Calculated properties

crystal; symmetry; system; method; remark; result; experiment
Ba3Li2ZnCd3Ga6; C2, monoclinic; -; r2SCAN; -; V/N 24.2 Å^3/atom; -
LiCa4Sc3; Cmmm, orthorhombic; -; r2SCAN; -; formation energy per atom 0.26 eV per atom; -
La2Rh3AuSb4; C222, orthorhombic; -; WC; -; density of electronic states g(E) within roughly 0.4 eV on either side of the Fermi level 0.504 states/eV per atom; -
Rh2ZnB; Cmcm, orthorhombic; -; PBEsol; -; V/N 11.7 Å^3/atom; -
Ni2Si; -; (100) film, about 8 Å thick; LDA; -; computed band gap 0.00 eV; -
Ba5Sb4; Cmce, orthorhombic; -; HSE06; -; "unit-cell edge length a 17.93 Å; b-axis lattice constant 9.092 Å; cell parameter along the c axis 9.136 Å; crystallographic density Dx 5.235 g/cm³; average distance from each atom to its closest neighbor 3.362 Å; shortest interatomic distance d_min 2.887 Å"; "a = 17.749, b = 9.021, c = 9.059 Å (database entry's cell, on the paper's own axes); Ba5Sb4 (Gd5Si4 type, Pnma): density = 5.37 g/cm³ (X-ray density, X-ray diffraction)"
Co2Al3Si; Fd-3m, cubic; -; HISS; -; bulk elastic modulus 181 GPa; -
wurtzite CdTe; P6_3mc, hexagonal; -; r2SCAN; -; computed band gap 1.20 eV; CdTe (P63mc): band gap = 1.47 eV (film, UV-Vis absorption)
Hf3Zr3AlBi2; P-62m; neutral Al-on-Bi antisite, 27-atom cell; PBEsol; -; density of electronic states g(E) within roughly 0.4 eV on either side of the Fermi level 0.592 states/eV per atom; -
La10In3Sb3; P-62m, hexagonal; neutral indium vacancy (V_In), 32-atom cell, from the pure elements; PBEsol; -; E_form 1.93 eV; -
Ba2Au2Sn; Immm, orthorhombic; -; r²SCAN+D3(BJ); -; V/N 29.8 Å^3/atom; -
Ti5Te4; I4/m, tetragonal; chromium substituting for titanium (Cr_Ti) (12-fold site), 1 in 15; PBEsol; -; energy of substitution 1.23 eV; -
(10-10) 211 MAX phase Ta2AlC surface; -; 5.3 Å film; r2SCAN; -; surface energy per unit area 2.85 J/m2; -
Ti2NiAl3; P6_3/mmc, hexagonal; -; SevenNet-0 (machine-learned potential); -; formation energy per atom -0.57 eV per atom; -
(0001) Co2In3 surface; P-3m1, trigonal; 10.5 Å film; PBEsol+DMFT; -; "largest screened d-shell local moment in the paramagnetic phase 0.513 Bohr magnetons; max. instantaneous d moment 1.464 Bohr magnetons; quasiparticle mass enhancement factor m*/mb 1.712"; -
Mg6InAl; P4/mmm; Ag substituting for Mg (next to 2 Al, 2 In and 8 Mg), 8.33% Ag; HSEsol; -; density of electronic states g(E) within roughly 0.4 eV on either side of the Fermi level 0.377 states/eV per atom; -
CaTl3; Pm-3m; (311) surface, 8.6 Å film; PBEsol; doubtful; density of electronic states g(E) within roughly 0.2 eV on either side of the Fermi level 0.536 states/eV per atom; -
MgAuIn; F-43m, cubic; cadmium substituting for indium (Cd_In), 1 in 16; optB88-vdW; doubtful: it includes the strain energy of another functional's geometry; energy of substitution 0.18 eV; -
GaBNP; C2/m; sheet, 2 layers; r²SCAN+D3(BJ); -; "average distance from each atom to its closest neighbor 1.650 Å; thickness between the outermost atoms 9.409 Å; average spacing between adjacent layers 6.080 Å"; -
NbTe2; P6_3/mmc, hexagonal; sheet, 1 layer; LDA; -; density of electronic states g(E) within roughly 0.2 eV on either side of the Fermi level 0.764 states/eV per atom; -
ScHfN2; R-3m; (11-20) surface, 9.5 Å film; rMS-RPBEl; -; vacuum work function 2.52 eV; -
(100) Hf2TiMoSi2 surface; P2_1/m, monoclinic; 13.8 Å film; TASK; -; vacuum work function 2.73 eV; -
KNiAu3C6N6; P312, trigonal; neutral carbon vacancy (V_C), 34-atom cell, from the pure elements; r²SCAN+rVV10; doubtful: it includes the strain energy of another functional's geometry; E_form 3.09 eV; -
LaSc3Zn4; P4/mmm, tetragonal; -; r2SCAN; -; density of electronic states g(E) within roughly 0.4 eV on either side of the Fermi level 0.834 states/eV per atom; -